[GGA-PBEsol] CaF2 (space group Pnma) (remark: without LO-TO splitting): top zone-centre optical mode = 418 1/cm [measured: CaF2 (fluorite, Fm-3m): highest zone-centre phonon 323 cm⁻¹ (single crystal, 300 K, Raman spectroscopy)]
[PET-OMat-S (machine-learned potential)] In8P3As5 (space group Amm2): bulk modulus K = 52 GPa
[GGA-PBE] HfZrO4 (space group Pmmn), at 1.5 GPa (remark: doubtful): directionally averaged hole effective mass (harmonic mean) = 1.173 m_e
[GGA-PBEsol] TaSiC2 (space group P63mc): lowest q = 0 optical phonon frequency ν_opt (minus sign if imaginary) = 64.11 1/cm